{"formula": "emplectite (CuBiS2)", "case": "(010) surface, 5.8 Å film", "xc": "PBEsol", "electron affinity [eV]": 4.26}
{"formula": "hexagonal gallium nitride", "case": "(10-10) surface, 8.3 Å film", "xc": "PBEsol", "electron affinity [eV]": 4.10, "measured": "electron affinity 4.06 eV ((10-10) face, scanning tunnelling spectroscopy in vacuum)"}
{"formula": "β-Ge3N4", "sg": "P63/m", "case": "(0001) surface, 7.8 Å film", "xc": "PBE", "electron affinity [eV]": 5.33}
{"formula": "zinc tungstate", "sg": "C2/c, no. 15", "case": "two-dimensional crystal, 1 layer", "xc": "LDA", "electron affinity [eV]": 4.27}
{"formula": "Al2PAs", "sg": "R3m, no. 160", "case": "(11-20) surface, 9.9 Å film", "xc": "HSE06", "electron affinity [eV]": 4.46}
{"formula": "beta-silicon nitride", "case": "(0001) surface, 7.3 Å film", "xc": "HSE06@PBE", "electron affinity [eV]": 3.40, "measured": "Si3N4 (amorphous): electron affinity 2.1 eV"}
{"formula": "WSSe", "sg": "R3m, no. 160", "case": "two-dimensional crystal, 3 layers", "xc": "LDA", "remark": "doubtful", "electron affinity [eV]": 3.56}
{"formula": "Si2GeSn", "sg": "P3m1", "case": "(11-20) surface, 8.1 Å film, hydrogen-capped", "xc": "LDA", "electron affinity [eV]": 3.43}
{"formula": "SnPtS2Se2", "sg": "P2/m, no. 10", "case": "two-dimensional crystal, 1 layer", "xc": "optB86b-vdW", "electron affinity [eV]": 4.89}
{"formula": "TaVO5", "sg": "Pmn21, no. 31", "case": "(100) surface, 5.6 Å film", "xc": "PBE", "electron affinity [eV]": 4.81}
{"formula": "ScAlN2", "sg": "P3m1", "case": "(11-20) surface, 8.3 Å film", "xc": "HSE06", "electron affinity [eV]": 1.80}
{"formula": "CdZnSe2", "sg": "P3m1", "case": "(11-20) surface, 8.3 Å film", "xc": "LDA", "electron affinity [eV]": 4.12}
{"formula": "Mg2ZnS3", "sg": "P-3m1, no. 164", "case": "(11-20) surface, 3.6 Å film", "xc": "PBE+D3", "electron affinity [eV]": 3.52}
{"formula": "Ge2N2O", "sg": "Cmc21, no. 36", "case": "(010) surface, 11.6 Å film", "xc": "PBE0@PBE", "electron affinity [eV]": 4.10}
{"formula": "magnesium metavanadate", "sg": "C2/m, no. 12", "case": "(110) surface, 12.7 Å film", "xc": "PBE", "electron affinity [eV]": 4.72}
{"formula": "InAlAsP", "sg": "P3m1, no. 156", "case": "(11-20) surface, 8.2 Å film", "xc": "PBE", "electron affinity [eV]": 3.79}